Calculated properties

r²SCAN predicts that trigonal YPd₂CuGa₂ (space group P-3m1) has a volume of 17 Å³ per atom.
AM05 predicts that hexagonal AlCu (space group P6/mmm) (ε_[1-100] = -2.4%, uniaxial) has a volume of 15 Å³ per atom. As measured, unstrained AlCu (C2/m) has a volume of 14.03 Å³/atom (diffraction).
r²SCAN predicts that pseudowollastonite-type strontium metasilicate (biaxial ε∥ = +1.6%, (100) plane) has a volume of 15 Å³ per atom. Experimentally, unstrained SrSiO3 (C2/c) has a volume of 14.87 Å³/atom (293 K, diffraction).
HISS predicts that tetragonal BeZn₄S₅ (space group I-4m2) (biaxial ε∥ = +2.4%, (001) plane) has a volume of 19 Å³ per atom.